DFT results

compound	symmetry	system	functional	V/N [Å3/atom]	expt.
TiTaGe	I4/mmm	-	PBEsol	16.7	-
ScSBr	C2/m	-	r2SCAN+rVV10	27.9	-
Cs2ZnSnTe4	I-42m	-	PBEsol	36.7	-
Na3PS4	Pmn21	-	PET-MAD-S 1.6 (machine-learned potential)	25.7	Na3PS4 (P-421c): volume = 21.44 Å³/atom (300 K, diffraction)
LiC2N3	Cmcm	-	MACE-MPA-0+D3(BJ) (machine-learned potential)	11.8	-
Pb2Zn3S3Te2	R3m	-	PBEsol	27.4	-
Sr2As2O2Se3	C2/m	-	MACE-MPA-0 (machine-learned potential)	23.0	-
Ti3Fe2Ga3	P-62m	-	PBEsol	14.0	-
2H-TaS2	-	ε_[1-100] = +3%, uniaxial	r2SCAN+D3(BJ)	19.6	unstrained TaS2 (P63/mmc): volume = 19.18 Å³/atom (diffraction)
MoAu2Cu	P4/mmm	-	HSE06	15.3	-
BaYSb	P4/nmm	-	PET-OMat-S (machine-learned potential)	36.6	-
Sn4S6TeSe	P1	-	HSE06+D3(BJ)	23.8	-
Y3IrAg2	P-3m1	-	r2SCAN	22.2	-
SnZn4Se5	I-4	-	MACE-MPA-0 (machine-learned potential)	26.5	-
HgTe	P42/mnm	+1% (001) biaxial strain	HSE06	37.9	unstrained HgTe (F-43m): volume = 33.70 Å³/atom (diffraction)
Ca2Ag3Au3Ga4	Imm2	-	vdW-DF3-opt2	19.5	-